DFT results

- intermetallic Fe2Al3Sn (Fd-3m, #227): DFT-r2SCAN V/N 14.7 A^3/atom
- potassium cerium copper sulfide K2CeCu2S4 (C2/m, #12): DFT-PBEsol V/N 21.8 A^3/atom
- bcc Au: DFT (LDA) V/N 16.8 A^3/atom; vs measured: Au (Fm-3m): volume = 16.88 Å³/atom (293 K, diffraction)
- intermetallic Hf6TiMnPd4 (I4mm, #107): PET-OMat-S (machine-learned potential) (remark: not the ground state) V/N 18.3 A^3/atom
- strontium hafnium lead oxide SrHfPb2O6 (F-43m, #216): DFT-r2SCAN V/N 14.5 A^3/atom
- intermetallic MnGaSn (I4/mmm, #139), AFM stacking of FM (110) layers: DFT-PBEsol V/N 17.1 A^3/atom
- ordered PbSi2.5Ge1.5C2 (R3m, #160), P = 1 GPa: DFT-r2SCAN V/N 17.0 A^3/atom
- NpRh2Ge2 (I4/mmm): DFT (LDA) V/N 16.6 A^3/atom
- C22H2F10O2Se3 (P-1, #2): SevenNet-l3i5+D3(BJ) (machine-learned potential) V/N 13.5 A^3/atom
- chromium tin tantalum oxide CrSn2TaO8 (Immm, #71): DFT-PBEsol V/N 11.5 A^3/atom
- C2H6Hg (P21/c, #14): rVV10 V/N 10.6 A^3/atom
- ordered Sc0.5Al0.5N (C2/m, #12): DFT-PBEsol V/N 9.9 A^3/atom
- calcium mercury zinc silicide CaHgZnSi2 (I-4m2, #119): MACE-MPA-0 (machine-learned potential) V/N 20.3 A^3/atom
- ordered InSbSe1.5Te1.5 (P2/m, #10): rVV10 V/N 30.2 A^3/atom
- hafnium thallium nitride Hf5Tl2N3 (R-3m, #166): vdW-DF2 V/N 17.1 A^3/atom
- intermetallic ZrHf4Co (P4/mmm, #123), +1.2% uniaxial deformation along [001]: SevenNet-l3i5 (machine-learned potential) V/N 20.2 A^3/atom